Simulation summary

InGa5P3As3 in P31m, (10-10) surface, film 12.0 angstroms in thickness
functional: PET-OMat-S (machine-learned potential)
surface energy γ: 0.47 J/m^2

BiSb3Se3Te3 in Pm, sheet, 1 layer
functional: HSE06@PBE
remark: doubtful
electron affinity χ: 4.08 eV

InGa2Al2Sb5 in R3m, (11-20) surface, film 8.8 angstroms in thickness
functional: DFT (PBEsol)
surface energy γ: 0.53 J/m^2

MoWSe4 in C2/m, sheet, 1 layer
functional: HSE06@PBE
computed lowest direct band-gap energy E_dir: 2.061 eV
lab value: bulk MoWSe4 (alloy, P63/mmc): smallest direct gap 1.56 eV (optical absorption at room temperature)

Nb2AsP in Imm2, (010) surface, film 6.8 angstroms in thickness
functional: DFT (PBEsol)
work function Φ: 4.67 eV

Mg3ZnO4 in Pmmm
functional: DFT-LDA
atomic volume: 9.3 A^3/atom

TaNbO5 in P21/m
functional: MACE-MPA-0+D3(BJ) (machine-learned potential)
atomic volume: 14.2 A^3/atom

rock-salt indium(III) nitride in Fm-3m, (110) surface, film 6.7 angstroms in thickness
functional: DFT-LDA
remark: doubtful: it includes the strain energy of another functional's geometry
surface energy γ: 1.68 J/m^2